Simulation summary

With HSE03, we obtain for Mg4CuGa (I422) (-3% biaxial strain in the (100) plane) a density of states within about 0.2 eV of the Fermi level of 0.351 states/eV per atom and a mean in-plane stress, positive in tension of -0.923 GPa. With HISS, we obtain for monoclinic intermetallic FeAuBi3 (P2_1/m) (remark: doubtful) a density of states within about 0.2 eV of the Fermi level of 0.326 states/eV per atom. Calculations on trigonal Ta2Si3C5 (P3m1) (uniaxial strain ε = -2.25% along [0001]) with DFT (PBEsol) yield a density of states within about 0.2 eV of the Fermi level of 0.279 states/eV per atom, an energy relative to the unstrained cell of 6.476 meV/atom and a uniaxial stress, positive in tension of -7.853 GPa. With hybrid DFT (HSE06), we obtain for AuCuZn (P3m1) a density of states within about 0.2 eV of the Fermi level of 0.243 states/eV per atom and a mean Fermi velocity of 12.78 10⁵ m/s. Calculations on hexagonal intermetallic Zn3Ag3Al2 (P-62m) with DFT (LDA) yield a density of states within about 0.2 eV of the Fermi level of 0.337 states/eV per atom. With r2SCAN+SOC, we obtain for cubic Fe3Ge (iron germanide) (Pm-3m) a density of states within about 0.2 eV of the Fermi level of 0.384 states/eV per atom, a largest spin moment on one atom of 2.710 μB and a largest orbital moment on one atom, in size of 0.051 μB. Measurements on it find an ordered moment of 2.2 μB (for Fe, magnetization and Mossbauer spectroscopy). Calculations on rhombohedral intermetallic BaMg2Cu (R3m) with hybrid DFT (HSE06) yield a density of states within about 0.2 eV of the Fermi level of 0.588 states/eV per atom and a mean Fermi velocity of 5.632 10⁵ m/s. With r2SCAN+SOC, we obtain for tetragonal intermetallic AlLaZnIn2 (I-4m2) a density of states within about 0.2 eV of the Fermi level of 0.299 states/eV per atom.